First-principles data

HSE06 hybrid DFT gives tetragonal Ni1 Ru2 Sc3 (#123) (remark: doubtful) a near-Fermi-level density of states (DOS, window half-width ≈ 0.2 eV) of 0.341 states/eV per atom.

r2SCAN meta-GGA predicts that the (100) facet of orthorhombic Ir1 Y3 (#62) (3.6 Å thick) has a γ_surf of 1.3 J m⁻².

HSE03 gives the (100) surface of USbTe (P4/nmm) (8.5 Å film) a calculated band-gap energy of 0.0 eV. In experiments on bulk USbTe (P4/nmm), the band gap is 0 eV (a metal, no gap).

BLYP predicts that Cu(Pd) in tetragonal Ca1 Ge2 Pd1 Ru1 (#119) (1-in-5 replacement) (remark: doubtful: it includes the strain energy of another functional's geometry) has an energy of substitution of 1.1 eV.

TM gives orthorhombic Be1 Ru8 Sn15 (#44) a near-Fermi-level density of states (DOS, window half-width ≈ 0.4 eV) of 0.639 states/eV per atom.

AM05 gives triclinic Ag2 Ga1 In1 Se1 Te3 (#1) (remark: doubtful: the gap is so narrow that the bands may be inverted) an electron band mass of 0.03 m_e.

r2SCAN meta-GGA gives the (11-20) facet of trigonal Al6 Cu2 Ru1 (#164) (8.1 Å thick) a γ_surf of 1.5 J m⁻².

r2SCAN meta-GGA gives orthorhombic Ag4 Al1 Au1 (#65) a volume of 17 A^3/atom.

r2SCAN meta-GGA predicts that the (010) facet of orthorhombic Al2 La3 Sn2 (#71) (11.4 Å thick) has a near-Fermi-level density of states (DOS, window half-width ≈ 0.2 eV) of 0.812 states/eV per atom.

BEEF-vdW gives neutral Te(Se) (site 2 of 5) in a sheet of Ga1 In5 Se5 Te1 (36-atom simulation cell) an ionization potential (IP) of 5.9 eV.

HSE06 hybrid DFT gives tetragonal Al1 Cs2 F1 H4 (#123) a calculated band-gap energy of 2.8 eV.

PET-MAD-S 1.6 (machine-learned potential) gives orthorhombic Ge4 Hf2 Ta4 Ti1 V1 (#38) a highest zone-center phonon frequency of the computed cell of 269.0 1/cm.

rev-vdW-DF2 predicts that the (100) facet of orthorhombic Au2 Ge1 Sb1 (#59) (12.5 Å thick) has a workfunction of 4.7 eV.

DFT-LDA gives a neutral Sb-on-Ga antisite (site 5 of 8) in Ga8PAs4Sb3 (Cm) (32-atom cell) a net spin magnetic moment per cell of 0.000 μ_B and a largest atomic spin magnetic moment of 0.000 μ_B.

r2SCAN+SOC gives a neutral Mg vacancy in Sr2MgCu3As4 (P-4m2) (40-atom cell, from the pure elements) (remark: doubtful: it includes the strain energy of another functional's geometry) a formation energy E_f of 1.8 eV.

HSE06 hybrid DFT predicts that Mn substituting for Ni (next to 6 Te) in Ni2SbTe3 (P-3m1) (1 in 12) has a spin polarization around the Fermi energy of 21.67 %, a net spin magnetic moment per cell of 6.832 μ_B and a largest atomic spin magnetic moment of 4.403 μ_B.

PET-OMat-S (machine-learned potential) predicts that Mn4FePtNi4 (P4/m) has an incompressibility of 162 GPa.

MS-B86bl gives a 2D slab of rhombohedral Nb1 Se1 Te1 (#160) (2 layers thick) a near-Fermi-level density of states (DOS, window half-width ≈ 0.2 eV) of 0.968 states/eV per atom.

r2SCAN meta-GGA predicts that P(N) (site 4 of 4) in trigonal C2 N4 Nb5 W1 (#156) (1-in-16 replacement) has a lattice parameter along the a axis of 2.980 Å, a unit cell dimension c of 17.35 Å, an average nearest-neighbor distance at the 6-coordinate dopant site of 2.353 Å and a lattice volume change on a per-atom basis of 2.039 %.

HSE06 hybrid DFT predicts that the (10-10) surface of La6AlTe2 (P-62m) (7.5 Å film) has a near-Fermi-level density of states (DOS, window half-width ≈ 0.2 eV) of 1.135 states/eV per atom.

r2SCAN meta-GGA gives tetragonal Ba3 O9 Sn2 Ta1 (#123) a lattice parameter along the a axis of 4.150 Å and a unit cell dimension c of 12.51 Å.

r2SCAN meta-GGA gives Tl2CN2 (P-1) a lattice parameter along the a axis of 5.322 Å, a b of 6.857 Å and a unit cell dimension c of 9.837 Å.

BLYP gives the (110) surface of Zr2MnCu (P4/mmm) (9.0 Å film) (remark: doubtful: it includes the strain energy of another functional's geometry) a γ_surf of 1.2 J m⁻².

HSE06 hybrid DFT predicts that the (110) facet of orthorhombic GaTaO4 (gallium tantalate) (#30) (8.5 Å thick) has a calculated band-gap energy of 5.1 eV. In experiments on bulk GaTaO4 (P2/c), the band gap is 4.61 eV (powder, diffuse reflectance).